Simulation summary

| Crystal | Space group | System | observed | Theory | Result |
|---|---|---|---|---|---|
| In3Ge2 | C2/m | - | - | DFT (PBE) | formation energy per atom 0.2 eV per atom |
| RbAlPBr | Cc | (100) in-plane biaxial strain of +1% | - | PBE+D3(BJ) | average electron effective mass 0.29 m₀ |
| YGa3 | Pm-3m | - | - | r2SCAN meta-GGA | atomic volume 19 Å³ per atom |
| ordered CdScIn0.5Ga0.5O4 | C2/m | (010) in-plane biaxial strain of -1% | - | PET-OMat-S (machine-learned potential) | strain energy 2.001 meV atom⁻¹; average in-plane normal stress (+ tensile, − compressive) -2.413 GPa |
| RuMnCoSi | F-43m | - | - | MACE-MPA-0 (machine-learned potential) | atomic volume 12 Å³ per atom |
| B1 magnesium sulfide | - | - | - | optB88-vdW | VRH shear modulus G 60.46 GPa; polycrystalline Young's modulus (Hill) 142.8 GPa; elastic constant C11 152.5 GPa; elastic constant C12 35.73 GPa; elastic constant C44 61.90 GPa |
| anti-CdCl2-type cesium oxide | - | (0001) in-plane biaxial strain of +1.2% | - | PBEsol+D3(BJ) | strain energy 0.681 meV atom⁻¹; average in-plane normal stress (+ tensile, − compressive) 0.336 GPa |
| WCo3PtNi3 | P-4m2 | under uniaxial strain of -2% in the [110] direction | - | EAM (force field) | atomic volume 12 Å³ per atom |
| In2B3N3P2 | Cm | under 5 GPa | - | r2SCAN meta-GGA | length of lattice vector a 9.897 Å; cell length b 3.198 Å; c lattice constant 7.841 Å; crystal density 5.337 g/cm³; average nearest-neighbor distance ⟨dNN⟩ 1.748 Å; average In-site bond length (first coordination sphere) 2.134 Å |
| 51R-SiC | R3m | - | a = 3.073, c = 128.17 Å (51R), density 3.218 g/cm³ (51R, 300 K) | DFT (PBEsol) | length of lattice vector a 3.080 Å; c lattice constant 128.5 Å; crystal density 3.216 g/cm³; average nearest-neighbor distance ⟨dNN⟩ 1.886 Å; minimum distance from Si to any other atom 1.885 Å |
| Li2ZnO4 | I41/amd | - | - | r2SCAN meta-GGA | electronic DOS in a window of about ±0.4 eV centered on the Fermi energy 1.192 states/eV per atom |
| ZrTaCSi | R3m | at 9 GPa | - | AM05 | calculated energy band gap 0.0 eV |
| Cs2AgCoF6 | Fm-3m | - | - | DFT (PBEsol) | electronic DOS in a window of about ±0.2 eV centered on the Fermi energy 0.972 states/eV per atom; spin polarisation of the electronic states near the Fermi level -70.36 %; maximum atom-resolved spin moment 2.805 μ_B |
| Fe5B2Si | I4/mcm | (001) in-plane biaxial strain of -0.8% | unstrained Fe5B2Si (I4/mcm): band gap 0 eV (metallic, no gap) | DFT (PBE) | calculated energy band gap 0.0 eV |
| Rb2IrF6 | P-3m1 | - | - | DFT (PBE) | formation energy per atom -2.2 eV per atom |
| zinc-blende CdTe | F-43m | +0.8% uniaxial strain along [001] | unstrained CdTe (F-43m): volume 34.01 Å³/atom (diffraction) | Stillinger-Weber (force field) | atomic volume 35 Å³ per atom |
| ordered TiTa0.5Nb0.5Ru2 | P4/mmm | (001) in-plane biaxial strain of +1.6% | - | PET-MAD-S 1.6 (machine-learned potential) | atomic volume 16 Å³ per atom |
| LiAu2CuSe2 | P-6m2 | - | - | DFT (PBE) | formation energy per atom -0.1 eV per atom |
| B8 barium oxide | - | (0001) in-plane biaxial strain of +1% | - | PBE+D3(BJ) | atomic volume 21 Å³ per atom |
| LaYCu2Sb4 | P4mm | under uniaxial strain of +1.2% in the [100] direction | - | MACE-MPA-0 (machine-learned potential) | strain energy 0.893 meV atom⁻¹; uniaxial tensile stress (negative in compression) 0.988 GPa |
| monoclinic NbTe2 | C2/m | +1.6% biaxial strain in the (001) plane, other dimensions held | - | optB86b-vdW | electronic DOS in a window of about ±0.2 eV centered on the Fermi energy 0.437 states/eV per atom |
| Mg2SO | P4/mmm | - | - | r2SCAN+rVV10 | atomic volume 14 Å³ per atom |
| Sr2SnGeF8 | P4mm | - | - | rVV10 | average electron effective mass 0.72 m₀ |
| ZrSnAs2I2 | P2/m | - | - | PBE+D3(BJ) | electronic DOS in a window of about ±0.2 eV centered on the Fermi energy 0.575 states/eV per atom |